According to LDA, ordered Mg0.4Zn0.6S0.2Te0.8 [R3m] has a m_e* of 0.15 m0.
At the HSE06+D3 level, SiBr4 [C2/c] (at 8 GPa) shows a m_e* of 1.25 m0.
According to HSE06+D3, C4H5ClN2O4 [P21/c] (at 4.5 GPa) has a m_e* of 2.37 m0.
At the LDA level, C16H4I4N4 [P-1] (remark: doubtful) shows a m_e* of 5.31 m0.
According to MVS, ordered MgTiIrIn0.5Al0.5 [P-4m2] (+1% biaxial strain in the (001) plane, other dimensions held) (remark: doubtful) has a m_e* of 1.04 m0.
According to rev-vdW-DF2, PtSi2O4 [P21/c] (-2% uniaxial strain along [100]) has a m_e* of 0.66 m0.
At the mBJ level, anti-La2O3-type magnesium nitride (+1.5% biaxial strain in the (11-20) plane) shows a m_e* of 0.25 m0.
At the rVV10 level, C2H8MgN2O4S2 [P2_1/c] (at 2 GPa) shows a m_e* of 0.76 m0.
At the rev-vdW-DF2 level, gamma-indium monoselenide (-2% uniaxial strain along [1-100]) (remark: doubtful: the gap is so narrow that the bands may be inverted) shows a m_e* of 0.06 m0. Experiment gives unstrained InSe (layered, R3m) an electron mass of 0.081 m_e (along c, cyclotron resonance).
At the GAM level, IGZO [R3m] (-1.5% biaxial strain in the (11-20) plane) shows a m_e* of 0.20 m0. In experiments on unstrained InGaZnO4 (R-3m), the electron mass is 0.2 m_e (Seebeck coefficient against carrier density).
According to rVV10, C16H11IO [P1] (at 2 GPa) has a m_e* of 2.39 m0.
At the TASK level, 1T-hafnium disulphide [P-3m1] (+2% uniaxial strain along [0001]) shows a m_e* of 0.63 m0.
According to r2SCAN, NaAlSe2 [I-42d] (+1.6% uniaxial strain along [110], other dimensions held) has a m_e* of 0.24 m0.
According to LDA, Ba3MoO6 [C2/m] has a m_e* of 0.73 m0.
At the r2SCAN level, K3Ag2AuAs2 [C2/m] shows a m_e* of 0.26 m0.
According to r2SCAN+D3(BJ), MgSn3O4 [P4mm] has a m_e* of 0.46 m0.
According to PBEsol, ordered Ga0.6Al0.4P0.8Sb0.2 [Imm2] (+4.5% biaxial strain in the (001) plane, other dimensions held) has a m_e* of 0.09 m0.
According to TASK, Zr3Pt2NiSi3 [Imm2] has a m_e* of 0.97 m0.
At the r2SCAN level, BaAl2Ga2O7 [P6_3/m] (at 1.5 GPa) shows a m_e* of 0.39 m0.
According to MGGAC, 3C-aluminum nitride has a m_e* of 0.38 m0.
According to PBEsol, ordered Ba0.5Sr0.5Bi2O6 [C2/m] (+1.6% biaxial strain in the (001) plane) has a m_e* of 0.41 m0.
According to rVV10, CTe2 [P42/mnm] has a m_e* of 0.52 m0.
According to r2SCAN, rhombohedral aluminium carbide (+1.12% shear strain between [0001] and [11-20]) (remark: doubtful) has a m_e* of 0.35 m0.
At the LDA level, CF5NS2 [P-1] (+1% biaxial strain in the (100) plane) (remark: doubtful) shows a m_e* of 5.03 m0.
At the r2SCAN+rVV10 level, CrSn2TaO8 [Immm] shows a m_e* of 0.82 m0.
According to rVV10, VS2H [R3m] (+2% uniaxial strain along [1-100]) (remark: doubtful) has a m_e* of 1.15 m0.
At the PBEsol level, ordered RbMg0.5Cd0.5F3 [Fm-3m] shows a m_e* of 0.51 m0.
At the LDA level, cubic spinel cadmium indate (at 4 GPa) shows a m_e* of 0.17 m0.
At the MS0 level, C32H34N2O2Se2 [P-1] shows a m_e* of 2.87 m0.
At the r2SCAN level, chromium monoxide [P4_2/mmc] (-1.6% biaxial strain in the (001) plane) shows a m_e* of 0.89 m0.
At the r2SCAN level, Mg2SnSe4 [I-42m] shows a m_e* of 0.30 m0.
According to HSE06, Pb2Sn2HgS5 [Cm] (+1% biaxial strain in the (001) plane) has a m_e* of 0.32 m0.